DFT results

We ran r2SCAN+rVV10 on IrNiSi4 (R-3m) and found that its calculated electronic band gap is 0.00 eV. When Pb2ZrTiO6 (P4/mmm) is calculated with rSCAN, the calculated electronic band gap is 2.66 eV. When Pb2CaI6 (P3m1) ((0001) plane strained biaxially by +0.75%) is calculated with HSE06@PBE, the calculated electronic band gap is 2.96 eV. We ran rSCAN on SnSi2O6 (C2) ([100] axis strained by +3%, remaining dimensions unchanged) and found that its calculated electronic band gap is 3.94 eV. We ran GGA-PBE on Ca2WMoO8 (C2) (-0.5% biaxial strain in the (010) plane) and found that its calculated electronic band gap is 3.23 eV. When YAl3Ga2N6 (P3m1) is calculated with GW (G0W0 from PBEsol), the calculated electronic band gap is 1.54 eV. We ran GGA-PBE on iron trigallide (P42/mnm) and found that its calculated electronic band gap is 0.44 eV. We ran r2SCAN meta-GGA on K3B2Nb3O12 (P31m) ((0001) plane strained biaxially by +1.6%) and found that its calculated electronic band gap is 2.44 eV. When Na2AlInSi4O12 (C2) is calculated with GGA-PBE, the calculated electronic band gap is 4.21 eV. We ran DFT-LDA on GeSi3C3Sn (P3m1) (-1.6% uniaxial strain along [11-20]) and found that its calculated electronic band gap is 0.00 eV. When WSeTe (P63mc) is calculated with HSE06@PBE, the calculated electronic band gap is 1.22 eV. When MgAg2In (Fm-3m) (on the lattice of LiAg2In) is calculated with GGA-PBE, the calculated electronic band gap is 0.00 eV. When Nb3Sb (Pm-3n) is calculated with DFT-LDA, the calculated electronic band gap is 0.00 eV. Experiment gives it a band gap of 0 eV (a metal, no gap). We ran LAK on HfCd2 (P63/mmc) ((0001) plane strained biaxially by +2%) and found that its calculated electronic band gap is 0.00 eV. We ran PBE+D3(BJ) on ZnSn3O4 (P4mm) (lattice fixed to that of CdSn3O4) and found that its calculated electronic band gap is 0.42 eV. We ran r2SCAN meta-GGA on K2ClI (P4/mmm) and found that its calculated electronic band gap is 4.90 eV.